compound  space group  system  functional  cell volume per atom [Å³/atom]  experimental value
W2MoSi6  C222  -1.5% [001] uniaxial strain  MACE-MPA-0 (machine-learned potential)  13.3  -
Ti2HfCN2  P3m1  -  DFT-PBE  10.6  -
DyCo6In6  P6/mmm  -  DFT-PBE  17.0  -
alpha-CsCl  -  -  DFT-PBE  35.0  volume = 35.04 Å³/atom (diffraction)
ScZnAlC2  P-4m2  -  DFT-PBEsol  13.2  -
Pd2Ni2SiGe3  Pm  +2% equibiaxial strain in (001)  DFT-PBEsol  14.4  -
orthorhombic Ba2LaCu3O7  -  -3% equibiaxial strain in (001)  DFT-r2SCAN  13.3  -
Sr3HfTi2O9  P4/mmm  -2.4% [001] uniaxial strain  DFT-r2SCAN  12.5  -
VSnSSe3  P3m1  -  PBE+D3(BJ)  21.6  -
CoCuC2  Amm2  -  MACE-MPA-0 (machine-learned potential)  8.2  -
HfTiS4  P-3m1  -1% biaxial strain in the (0001) plane  PET-OMat-S+D3(BJ) (machine-learned potential)  19.6  -
Ge9Si  R3m  -  DFT (LDA)  21.9  -